Simulation summary

scandium zirconium nitride Sc4ZrN4 in I4/m, (1 0 1) slab, 11.4 Å thick film by HISS (remark: doubtful: it includes the strain energy of another functional's geometry) → surface energy σ 2.0 J/m²
strontium nickel germanide SrNiGe2 in Cmmm, (1 0 0) slab, 4.1 Å thick film by r2SCAN meta-GGA (remark: doubtful: the cells may differ in a second way, such as a distortion that only some of them made, so their differences needn't come from the stated change) → E_vac − EF 3.3 eV
NbS in P-6m2 by vdW-DF-cx → density of states N(E) averaged over approximately EF ± 0.4 eV 0.587 states/eV per atom
Ti2BN(1 0 0) slab in Cmcm, 7.8 Å thick film by DFT (PBEsol) → surface energy σ 3.2 J/m²
CaH2O2 in P-3m1, neutral interstitial lithium atom (Li_i), simulation box of 70 atoms by HSE06 hybrid DFT → calculated maximum gap around the Fermi energy 5.765 eV, calculated highest occupied to lowest unoccupied eigenvalue gap 0.000 eV
Ga3Al3PSb5 in Pmm2, neutral antimony vacancy defect (Vac_Sb) (site 3 of 5), pure-element reservoirs, 24-atom supercell by WC (remark: doubtful: it includes the strain energy of another functional's geometry) → formation energy 2.6 eV
Mn2SSe2 in R-3m by HSE06 hybrid DFT → density of states N(E) averaged over approximately EF ± 0.2 eV 0.245 states/eV per atom, near-EF spin polarization 100 %, maximum site-projected spin moment 4.245 μ_B
MoPt2Ge3 in Pmc21 by HSE06 hybrid DFT → density of states N(E) averaged over approximately EF ± 0.4 eV 0.187 states/eV per atom
yttrium copper antimonide YCuSb2 in P4/nmm, (1 0 0) slab, 8.5 Å thick film by HSE06 hybrid DFT → calculated band gap 0.0 eV
NaGaSi in P63/mmc by SevenNet-0 (machine-learned potential) → minimum optical phonon frequency ω_min at the Γ point (imaginary modes negative) 37.62 1/cm
ZrP2O6F2, neutral O vacancy in a sheet, 33-atom cell by r2SCAN+D3(BJ)-ATM (remark: doubtful) → conduction band minimum below the vacuum level 3.6 eV
Pt2Pd3 in I4/mmm, neutral Pt vacancy, 25-atom cell, Pd-rich by rev-vdW-DF2 (remark: doubtful: it includes the strain energy of another functional's geometry) → formation energy 1.2 eV
ordered Mg0.875Zn0.125O in Pmmm by r2SCAN0 → calculated maximum gap around the Fermi energy 7.015 eV, calculated highest occupied to lowest unoccupied eigenvalue gap 7.015 eV
intermetallic RhCo4Ga5 in P4/mmm by DFT (PBEsol) → volume per atom 12 Å^3/atom
intermetallic LaRhAgGa2(1 0 0) slab in P4/nmm, 6.5 Å thick film by r2SCAN meta-GGA → mean NN distance 2.599 Å, extent of the slab's atomic coordinates along the surface normal 4.928 Å, shortest interatomic distance 2.386 Å
intermetallic Fe8Co6MnNi in Fmmm by MEAM (force field) → volume per atom 12 Å^3/atom
intermetallic Zr4IrGa(1 0 0) slab in I422, 13.2 Å thick film by r2SCAN-L → E_vac − EF 3.3 eV
HfTa4C5 (tetratantalum hafnium pentacarbide) in I4/m, (1 0 0) slab, 10.6 Å thick film by HSE06 hybrid DFT → calculated band gap 0.0 eV
CuHg2BSe4 in I-4, aluminum-on-boron substitution (Al_B), 1-in-5 replacement by r2SCAN meta-GGA → cell parameter a 5.796 Å, unit-cell edge length c 10.94 Å, ⟨dNN⟩ (dopant site, 4-fold coordination) 2.382 Å, relative change in volume per atom 2.398 %
HfTaCN in R-3m, (11-20) surface, 4.8 Å film by DFT (PBEsol) → E_vac − EF 3.9 eV
GeBi2Te4 in R-3m by HSE06 hybrid DFT → calculated maximum gap around the Fermi energy 1.023 eV, calculated highest occupied to lowest unoccupied eigenvalue gap 1.023 eV; vs measured: band gap 0.2 eV
tantalum tin selenide TaSn2Se6 in C2/m, freestanding sheet, layer count 1 by r2SCAN meta-GGA → E_vac − EF 5.3 eV
niobium vanadium oxide NbV3O10 in P1 by HSE06 hybrid DFT (remark: doubtful: it relaxed to a cell whose proportions differ from the given one's by over 8%) → enthalpy of mixing ΔH_mix from the C2/m end members Nb2O5 and V2O5 29.57 meV/atom
CaS2O6 in R3 by r2SCAN+D3(BJ) (remark: doubtful: two programs disagree under rVV10) → electron effective mass 0.98 m0